Simulation summary

Calculations on Mg3P2 (magnesium phosphide) (space group Pn-3m) with SevenNet-0 (machine-learned potential) yield an energy of formation of -0.52 eV per atom. Measurements on Mg3P2 (Ia-3) find a formation enthalpy of -464.42 kJ/mol (298 K). With GGA-PBEsol, we obtain for Ti2TaPd3Ge3 (space group Amm2) an energy of formation of -0.64 eV per atom. With SevenNet-l3i5 (machine-learned potential), we obtain for PdPtGe2 (space group Pmn2_1) an energy of formation of -0.48 eV per atom. With MACE-MPA-0 (machine-learned potential), we obtain for Al2B2SbP3 (space group Fmm2) an energy of formation of -0.12 eV per atom. With GGA-PBE, we obtain for Co3Ir (space group Imm2) an energy of formation of 0.01 eV per atom. Calculations on CdZnSeS (space group I2_12_12_1) with PET-OMat-S (machine-learned potential) yield an energy of formation of -0.68 eV per atom. With DFT-LDA, we obtain for SnGeSi (space group Cm) an energy of formation of 0.08 eV per atom. Calculations on PdAg3 (space group I4/mmm) with PET-OMAD-S (machine-learned potential) yield an energy of formation of -0.04 eV per atom. With r2SCAN meta-GGA, we obtain for α-potassium bifluoride an energy of formation of -2.44 eV per atom. In the lab, it shows a formation enthalpy of -221.72 kcal/mol (α, 298 K). With GGA-PBEsol, we obtain for Sn2Si3Ge5 (space group R3m) an energy of formation of 0.08 eV per atom. Calculations on CdZn2O3 (space group Cmc2_1) with r2SCAN meta-GGA (remark: doubtful: it includes the strain energy of another functional's geometry) yield an energy of formation of -1.48 eV per atom. Calculations on a free-standing 2D crystal of TaS2 (tantalum disulfide) (space group R-3m) (1 layer) with PBE+D3(BJ) yield an energy of formation of -1.03 eV per atom. With PBE+D4, we obtain for Na2LiN3O6 (space group Imm2) (remark: doubtful: it includes the strain energy of another functional's geometry) an energy of formation of -0.95 eV per atom. Calculations on BN (boron nitride) (space group P-6m2) with DFT-LDA (remark: doubtful: it includes the strain energy of another functional's geometry) yield an energy of formation of -1.53 eV per atom. Experiment gives BN (P63/mmc) a formation enthalpy of -250.7 kJ/mol, or -1.299 eV/atom (powder, 298.15 K, fluorine bomb calorimetry). With PBEsol+D3(BJ), we obtain for SrCaGe (space group Pnma) (remark: doubtful: it includes the strain energy of another functional's geometry) an energy of formation of -0.76 eV per atom. With r2SCAN meta-GGA, we obtain for Ta3VO10 (space group Pm) (remark: doubtful: it includes the strain energy of another functional's geometry) an energy of formation of -2.90 eV per atom. With GGA-PBEsol, we obtain for Li2ClF (space group P4/mmm) an energy of formation of -2.25 eV per atom. With GGA-PBE, we obtain for ε-Ag3Sn (space group Pmmn) an energy of formation of -0.02 eV per atom. Experiment gives it a formation enthalpy of -18.8 kJ/mol (extrapolated from measurements at 327 to 427 K, at 298 K, by electromotive force measurements). With GGA-PBEsol, we obtain for thortveitite-type manganese pyrophosphate (remark: not the ground state) an energy of formation of -2.00 eV per atom. With GGA-PBE, we obtain for Sr3ZrTiRuO9 (space group P3m1) (remark: doubtful: it includes the strain energy of another functional's geometry) an energy of formation of -2.75 eV per atom. Calculations on ZnNi2O4 spinel with GGA-PBE (remark: doubtful: it includes the strain energy of another functional's geometry) yield an energy of formation of -0.98 eV per atom. With GGA-PBEsol, we obtain for Sr2HfTiO6 (space group I4/m) an energy of formation of -3.31 eV per atom. With optB86b-vdW, we obtain for Ge7Si5 (space group P3m1) (remark: doubtful: it includes the strain energy of another functional's geometry) an energy of formation of 0.05 eV per atom. With WC, we obtain for C54-titanium disilicide (remark: doubtful: it includes the strain energy of another functional's geometry) an energy of formation of -0.63 eV per atom. In experiments on TiSi2 (Fddd), the formation enthalpy is -170 kJ/mol (give or take 0.029, by high-temperature calorimetry). Calculations on Fe3CoPdNi (space group Amm2) with PET-OMat-S (machine-learned potential) yield an energy of formation of 0.00 eV per atom. With GGA-PBEsol, we obtain for Ga2AlInO6 (space group R3) (remark: doubtful: it includes the strain energy of another functional's geometry) an energy of formation of -2.22 eV per atom. With PET-OMat-S (machine-learned potential), we obtain for Ta3Nb4W (space group Pmmm) an energy of formation of 0.01 eV per atom. With MS2, we obtain for K2Li8TaNbO10 (space group P1) (remark: doubtful: it includes the strain energy of another functional's geometry) an energy of formation of -2.39 eV per atom. Calculations on Sn2Pb3Si3 (space group P3m1) with PET-OMat-S (machine-learned potential) yield an energy of formation of 0.37 eV per atom. With PW91, we obtain for L12 PtAu3 (space group Pm-3m) an energy of formation of 0.04 eV per atom. With GGA-PBEsol, we obtain for AgGaTe2 (silver gallium telluride) (space group I-42d) an energy of formation of -0.21 eV per atom. Measurements on it find a formation enthalpy of -140.2 kJ/mol. With MACE-MPA-0 (machine-learned potential), we obtain for Hf2ZrSnO8 (space group Immm) an energy of formation of -3.16 eV per atom.